First-principles data

Compound; Symmetry; System; Functional; Result; observed
Hg3ZrS2Cl6; No. 14; Cd substituting for Hg (site 1 of 2), 1 in 6; DFT (PBEsol); "length of lattice vector a 6.591 angstrom; lattice parameter b 7.357 angstrom; lattice parameter c 13.16 angstrom; ⟨dNN⟩ (dopant site, 2-fold coordination) 2.511 angstrom; atomic volume change ΔΩ/Ω0 -2.022 %"; -
Cu2HfAs2; P-3m1; -; DFT (r2SCAN); "length of lattice vector a 3.921 angstrom; lattice parameter c 6.351 angstrom; volumetric mass density 8.944 g/cm³; average nearest-neighbor distance ⟨dNN⟩ 2.470 angstrom; average nearest-neighbor distance around Hf (CN = 6) 2.737 angstrom"; -
barium disilicide; No. 62; -; DFT (PBEsol); "length of lattice vector a 8.827 angstrom; lattice parameter b 6.633 angstrom; lattice parameter c 11.35 angstrom"; a = 8.92, b = 6.75, c = 11.57 Å (diffraction, on the paper's own axes)
Fe2Pt5Ge; No. 55; Si substituting for Ge, 1 in 4; DFT (PBEsol); "length of lattice vector a 5.419 angstrom; lattice parameter b 10.61 angstrom; lattice parameter c 3.943 angstrom; ⟨dNN⟩ (dopant site, 12-fold coordination) 2.697 angstrom; atomic volume change ΔΩ/Ω0 -0.441 %"; -
TlCuHfS3; No. 63; Ta substituting for Hf, 1 in 6; DFT (r2SCAN); "length of lattice vector a 3.671 angstrom; lattice parameter b 14.31 angstrom; lattice parameter c 9.720 angstrom; ⟨dNN⟩ (dopant site, 6-fold coordination) 2.519 angstrom; atomic volume change ΔΩ/Ω0 -0.877 %"; -
BaMgAu; No. 189; -; DFT (r2SCAN); "length of lattice vector a 8.321 angstrom; lattice parameter c 4.441 angstrom; volumetric mass density 6.708 g/cm³; average nearest-neighbor distance ⟨dNN⟩ 3.132 angstrom; minimum distance between any two atoms 2.873 angstrom"; -
In5Ga2P6As; No. 160; -; DFT (PBEsol); "length of lattice vector a 4.089 angstrom; lattice parameter c 70.33 angstrom"; -
Hf5Te4; No. 87; Br substituting for Te, 1 in 12; DFT (r2SCAN); "length of lattice vector a 10.72 angstrom; lattice parameter c 3.750 angstrom; ⟨dNN⟩ (dopant site, 6-fold coordination) 2.888 angstrom; atomic volume change ΔΩ/Ω0 -0.983 %"; -
Al4Zr2C5; No. 166; Ru substituting for Zr, 1 in 8; DFT (r2SCAN); "length of lattice vector a 3.329 angstrom; lattice parameter c 40.84 angstrom; ⟨dNN⟩ (dopant site, 6-fold coordination) 2.356 angstrom; atomic volume change ΔΩ/Ω0 -1.209 %"; -
W5Mo4; C2/m; -; DFT (r2SCAN); "length of lattice vector a 9.994 angstrom; lattice parameter b 3.159 angstrom; lattice parameter c 9.487 angstrom; volumetric mass density 15.23 g/cm³; average nearest-neighbor distance ⟨dNN⟩ 2.735 angstrom; angle between the a and c axes of the conventional cell 108.5 degrees"; -
Sb2Se2Te; No. 160; Si substituting for Te, 1 in 7; r2SCAN+D3(BJ); "length of lattice vector a 4.088 angstrom; lattice parameter c 29.26 angstrom; ⟨dNN⟩ (dopant site, 3-fold coordination) 2.658 angstrom; atomic volume change ΔΩ/Ω0 -2.200 %"; -
ZrWN2; No. 187; -; DFT (r2SCAN); "length of lattice vector a 3.651 angstrom; lattice parameter c 4.421 angstrom"; -
InGa3Al2As6; No. 5; Tl substituting for Ga (site 1 of 2), 1 in 12; DFT (r2SCAN); "length of lattice vector a 12.87 angstrom; lattice parameter b 5.768 angstrom; lattice parameter c 8.147 angstrom; ⟨dNN⟩ (dopant site, 4-fold coordination) 2.662 angstrom; atomic volume change ΔΩ/Ω0 1.193 %"; -
wurtsalt ZnZrN2; No. 156; P substituting for N (6-fold site), 1 in 18; hybrid DFT (HSE06); "length of lattice vector a 3.304 angstrom; lattice parameter c 5.322 angstrom; ⟨dNN⟩ (dopant site, 6-fold coordination) 2.471 angstrom; atomic volume change ΔΩ/Ω0 2.706 %"; -
Pt5NiP; No. 123; As substituting for P, 1 in 4; DFT (PBEsol); "length of lattice vector a 3.855 angstrom; lattice parameter c 6.907 angstrom; ⟨dNN⟩ (dopant site, 8-fold coordination) 2.481 angstrom"; -
TiNbAu; No. 129; -; DFT (r2SCAN); "length of lattice vector a 3.334 angstrom; lattice parameter c 9.302 angstrom"; -